DFT results

Crystal; Space group; Case; experiment; Functional; Remark; Result
Ga2CoIr; P4/mmm; (110) face, 6.3 Å thick; -; DFT-r2SCAN; -; WF 4.76 eV
Ni7Cr; Fm-3m; neutral Ni vacancy (next to 2 Cr and 10 Ni), supercell size: 32 atoms; -; BEEF-vdW; -; "D(E) averaged from about 0.4 eV below to about 0.4 eV above EF 1.544 states/eV per atom; spin polarization near the Fermi level -8.07 %; net spin magnetisation per cell 19.58 μ_B; highest spin moment of any atom 2.246 μ_B"
NiAsS; Pca21; (010) face, 16.8 Å thick; -; r2SCAN+rVV10; -; specific surface energy 0.94 J m-2
InAuSb; F-43m; (110) face, 7.1 Å thick; -; DFT-PBEsol; -; WF 4.51 eV
CuMg2; Fddd; -; formation enthalpy = -28.65 kJ/mol, or -0.09898 eV/atom (calorimetry); optB88-vdW; doubtful: it includes the strain energy of another functional's geometry; formation energy from the elements -0.13 eV/atom
Ga2Ca4N; I41/amd; (110) face, 8.4 Å thick; -; WC; -; WF 1.77 eV
Al2IrLa; R3m; -; -; vdW-DF; doubtful: it includes the strain energy of another functional's geometry; formation energy from the elements -0.76 eV/atom
Ti2Sc2N3; P-1; O-for-N substitution (next to 4 Sc and 2 Ti), substitution level 1/15; -; r2SCAN+D3(BJ)-ATM; -; D(E) averaged from about 0.4 eV below to about 0.4 eV above EF 0.395 states/eV per atom